## FeO (C2/m)
HSE06 results
mean atomic volume: 10.2 Å^3/atom
experiment: FeO (R-3m): volume 10.05 Å³/atom (10 K, diffraction)

## Ge3 O10 Sr4 (Cmce, #64)
r²SCANh results
mean atomic volume: 12.7 Å^3/atom